{"formula": "CSi", "sg": "P4₂/mnm, No. 136", "xc": "PET-OMAD-S (machine-learned potential)", "mean atomic volume [A^3/atom]": 11, "measured": "CSi (24-layer polytype, R3m): volume 10.37 Å³/atom (diffraction)"}
{"formula": "La2Pd2GeAs", "sg": "P-6m2", "xc": "DFT (PBEsol)", "elastic constant C33 [GPa]": 105.4, "elastic constant C44 [GPa]": 37.06, "direction-averaged Drude plasma frequency [eV]": 3.001, "ħω_p,ab [eV]": 3.393, "bare c-axis plasma frequency ω_p,c [eV]": 1.998, "mean ρ_0 × λ over crystal directions [10⁻¹⁶ Ω m²]": 21.13}
{"formula": "N₆VW₅", "sg": "P-6m2, No. 187", "xc": "DFT (PBEsol)", "calculated energy band gap [eV]": 0.0}
{"formula": "Cl₂Cs₂HfI₄", "sg": "C2/m, No. 12", "xc": "hybrid DFT (HSE06)", "E_f [eV per atom]": -1.7}
{"formula": "HgMnSe₂", "sg": "R3m, No. 160", "xc": "optB88-vdW", "remark": "not the ground state", "D(E) averaged from about 0.2 eV below to about 0.2 eV above E_F [states/eV per atom]": 0.065, "spin polarization P close to the Fermi level [%]": 41.38, "highest spin moment of any atom [μ_B]": 4.328}
{"formula": "Cl₆InNaRb₂", "sg": "Fm-3m, No. 225", "xc": "DFT (LDA)", "median optical excitation energy [eV]": 9.084}
{"formula": "CdI2-type HfS₂", "case": "external pressure of 3 GPa", "xc": "r2SCAN+D3(BJ)", "mean atomic volume [A^3/atom]": 21}
{"formula": "AuNiSn", "sg": "I4/mmm, No. 139", "case": "under uniaxial strain of -1.5% in the [100] direction", "xc": "hybrid DFT (HSE06)", "mean atomic volume [A^3/atom]": 17}
{"formula": "FeV₃", "sg": "Pm-3n, No. 223", "case": "under biaxial strain of -2.25% in the (001) plane", "xc": "PET-OMat-S (machine-learned potential)", "remark": "without LO-TO splitting", "ω_max(Γ) [cm^-1]": 383}
{"formula": "ordered In₀.₂₅Ga₀.₂₅Al₀.₅Sb", "sg": "I-4, No. 82", "xc": "DFT (PBEsol)", "bulk modulus B [GPa]": 50}
{"formula": "Al₂BaO₆Ti", "sg": "R-3, No. 148", "xc": "PET-OMat-S (machine-learned potential)", "lowest zone-center optical phonon frequency (negative if imaginary) [cm^-1]": 84.81, "lattice thermal conductivity (κ_xx + κ_yy + κ_zz)/3 at 300 K [W m⁻¹ K⁻¹]": 3.474, "phonon thermal conductivity perpendicular to the c-axis at 300 K [W m⁻¹ K⁻¹]": 4.161, "lattice contribution to the c-axis thermal conductivity at 300 K [W m⁻¹ K⁻¹]": 2.100, "orientation-averaged phonon thermal conductivity at 300 K for isotopically pure material [W m⁻¹ K⁻¹]": 3.481}
{"formula": "MoPtCu", "sg": "P-6m2", "xc": "DFT (PBEsol)", "elastic constant C13 [GPa]": 116.4, "elastic constant C33 [GPa]": 572.9, "elastic constant C44 [GPa]": 75.13, "direction-averaged Drude plasma frequency [eV]": 5.073, "ħω_p,ab [eV]": 3.843, "bare c-axis plasma frequency ω_p,c [eV]": 6.903}
{"formula": "Ruddlesden-Popper Ba₂O₄Sn", "sg": "I4/mmm, No. 139", "case": "under uniaxial strain of -1% in the [001] direction", "xc": "G0W0+BSE", "real part of the complex refractive index at 589 nm with excitonic effects": 2.078}
{"formula": "Al₂F₆MoNa", "sg": "Fm-3m, No. 225", "case": "lattice parameters set to NaMoTl₂F₆ values", "xc": "MVS", "total magnetic moment per atom [μB per atom]": 0.3}
{"formula": "CdHOBr", "sg": "P63mc", "xc": "r2SCAN+D3(BJ)", "ε(0)": 9}
{"formula": "B₂NiPr", "sg": "Amm2, No. 38", "xc": "DFT (PBEsol)", "remark": "not the ground state", "E_f [eV per atom]": -0.2}
{"formula": "Sb₄V", "sg": "C2/c, No. 15", "xc": "PET-OMat-S (machine-learned potential)", "bulk modulus B [GPa]": 37}
{"formula": "AlGa₂NSb₂", "sg": "Imm2, No. 44", "xc": "optB86b-vdW", "E_f [eV per atom]": -0.2}
{"formula": "ordered AlAs₀.₂₅Sb₀.₇₅", "sg": "P-4m2, No. 115", "xc": "DFT (PBEsol)", "remark": "doubtful", "average high-frequency dielectric constant": 11.83, "lattice thermal conductivity (κ_xx + κ_yy + κ_zz)/3 at 300 K [W m⁻¹ K⁻¹]": 26.94, "phonon thermal conductivity perpendicular to the c-axis at 300 K [W m⁻¹ K⁻¹]": 28.81, "lattice contribution to the c-axis thermal conductivity at 300 K [W m⁻¹ K⁻¹]": 23.20, "orientation-averaged phonon thermal conductivity at 300 K for isotopically pure material [W m⁻¹ K⁻¹]": 27.38, "zero-frequency electronic refractive index (directional average)": 3.440}
{"formula": "Au₃KNa₂PSb", "sg": "R3m, No. 160", "case": "under biaxial strain of -1.6% in the (0001) plane", "xc": "DFT (r2SCAN)", "perpendicular strain ε_⊥ along the (0001) normal [%]": 1.388}
{"formula": "CuIn₃Lu", "sg": "I4mm, No. 107", "xc": "DFT (r2SCAN)", "D(E) averaged from about 0.2 eV below to about 0.2 eV above E_F [states/eV per atom]": 0.215, "direction-averaged Drude plasma frequency [eV]": 4.278, "ħω_p,ab [eV]": 4.837, "bare c-axis plasma frequency ω_p,c [eV]": 2.849, "mean ρ_0 × λ over crystal directions [10⁻¹⁶ Ω m²]": 25.61, "bulk resistivity × MFP, basal plane [10⁻¹⁶ Ω m²]": 20.62}
{"formula": "ordered GaP₀.₄As₀.₄Sb₀.₂", "sg": "R3m, No. 160", "xc": "PET-OMAD-S (machine-learned potential)", "remark": "without LO-TO splitting", "ω_max(Γ) [cm^-1]": 352}
{"formula": "Ta4FeCo", "sg": "I422", "xc": "DFT (r2SCAN)", "E_f [eV per atom]": -0.1}
{"formula": "Sc7InN8", "sg": "I4/mmm", "xc": "DFT (r2SCAN)", "E_f [eV per atom]": -1.9}